Formula  Space group  Case  Functional  Remark  Result  measured
ZrHfNiSi3  Amm2  -  HSE  -  calculated bandgap 0.0 eV  -
KNi2Se2  I4/mmm  pressurized to 8 GPa  HISS  doubtful: it relaxed to a cell whose proportions differ from the given one's by over 8%  calculated bandgap 0.0 eV  KNi2Se2 (I4/mmm) at ambient pressure: band gap 0 eV (metallic, no gap)
RbBrF2  P63/mmc  -1% (0001) biaxial strain  revTPSS  -  E_strain 1.064 meV per atom; mean biaxial stress (tension positive) -0.178 GPa  -
Sr3InO  Pm-3m  -1% (001) biaxial strain  r²SCAN  without LO-TO splitting  maximum zone-center phonon frequency (no LO-TO splitting) 242 cm⁻¹  -
Cs2HfF6  P-3m1  -  HSE  -  calculated lowest direct band-gap energy E_dir 9.382 eV  -
TaWNi  Ima2  -  HISS  -  average volume per atom 15 Å3/atom  -
ZrTiTa2Mo6  Amm2  -  HSE  doubtful: it includes the strain energy of another functional's geometry  E_f 0.0 eV per atom  -
BaRhCu2  R-3m  -  GGA-PBEsol  -  average volume per atom 21 Å3/atom  -